PET-OMat-S (machine-learned potential) predicts that TaTiCo6 (P4/mmm) has a formation enthalpy of -0.25 eV atom⁻¹.

PBE predicts that In4BP4As (Imm2) has a formation enthalpy of 0.00 eV atom⁻¹.

SevenNet-0 (machine-learned potential) gives ZnCd2MgS4 (No. 160) a formation enthalpy of -0.86 eV atom⁻¹.

LDA gives AlVAs2I2 (Cm) (remark: doubtful: it includes the strain energy of another functional's geometry) a formation enthalpy of -0.33 eV atom⁻¹.

PBEsol gives titanium orthosilicate (No. 65) a formation enthalpy of -2.92 eV atom⁻¹.

PBE+D3(BJ) gives gallium(II) sulfide (No. 187) a formation enthalpy of -0.73 eV atom⁻¹. When GaS (P63/mmc) is measured, the formation enthalpy is -210 kJ/mol (298 K).

PBE+D3(BJ) gives HfNbSe4 (C2/m) a formation enthalpy of -1.05 eV atom⁻¹.

PBE gives Sn2CuAuNi4 (No. 166) a formation enthalpy of -0.12 eV atom⁻¹.

rev-vdW-DF2 gives ZnSn2CdO4 (No. 99) a formation enthalpy of -1.14 eV atom⁻¹.

LDA predicts that VInN2Cl2 (No. 8) has a formation enthalpy of -0.83 eV atom⁻¹.

PBE gives Mg2CdZnO4 (I4/mmm) a formation enthalpy of -1.85 eV atom⁻¹.

MACE-MPA-0 (machine-learned potential) predicts that Pb3S2Se (No. 71) has a formation enthalpy of -0.55 eV atom⁻¹.

MACE-MPA-0 (machine-learned potential) predicts that Al3ScO6 (No. 8) has a formation enthalpy of -3.19 eV atom⁻¹.

PBE gives 51R-silicon carbide (remark: doubtful: it includes the strain energy of another functional's geometry) a formation enthalpy of -0.27 eV atom⁻¹. As measured, SiC (phase not stated) has a formation enthalpy of -15 kcal/mol (298 K).

TPSS predicts that Pt3NiCo2 (No. 164) (remark: doubtful: it includes the strain energy of another functional's geometry) has a formation enthalpy of 0.05 eV atom⁻¹.

PBE+D3 gives AlIn7Sb7As (No. 6) a formation enthalpy of -0.13 eV atom⁻¹.

PET-OMat-S (machine-learned potential) gives CSi5 (No. 12) a formation enthalpy of 0.26 eV atom⁻¹.

PET-MAD-S 1.6 (machine-learned potential) gives CaLiF3 (No. 63) a formation enthalpy of -3.61 eV atom⁻¹.

PET-OMat-S (machine-learned potential) predicts that CoRu2 (No. 15) has a formation enthalpy of 0.08 eV atom⁻¹.

PBE gives Re3Cr3C (No. 227) a formation enthalpy of 0.08 eV atom⁻¹.

r²SCAN+rVV10 predicts that WTiO5 (No. 38) (remark: doubtful: it includes the strain energy of another functional's geometry) has a formation enthalpy of -2.63 eV atom⁻¹.

r2SCAN gives TiZrSr2O6 (No. 87) (remark: doubtful: it includes the strain energy of another functional's geometry) a formation enthalpy of -3.56 eV atom⁻¹.

r²SCAN+SOC gives Hg5S3Se2 (R3m) (remark: doubtful: it includes the strain energy of another functional's geometry) a formation enthalpy of -0.22 eV atom⁻¹.

PBE predicts that Mg2PCl (P3m1) has a formation enthalpy of -1.08 eV atom⁻¹.